When Ba2SnO4 (space group I4/mmm) is calculated with HSE06@PBE, the calculated band gap is 3.97 eV.
We ran MACE-MPA-0+D3(BJ) (machine-learned potential) on CdO (space group P4_2/mnm) and found that its volume is 17.4 Å³/atom. When CdO (Fm-3m) is measured, the volume is 12.95 Å³/atom (diffraction).
When ordered InAg2Cl2.5Br0.5 (space group P3m1) ((10-10) biaxial strain, ε = -1%) is calculated with SevenNet-0 (machine-learned potential), the energy relative to the unstrained cell is 0.370 meV/atom and the mean in-plane stress, positive in tension is -0.183 GPa.
When Cd2Zn2S3Se (space group P3m1) (+1.5% biaxial strain in the (0001) plane) is calculated with r²SCAN+rVV10, the volume is 23.3 Å³/atom.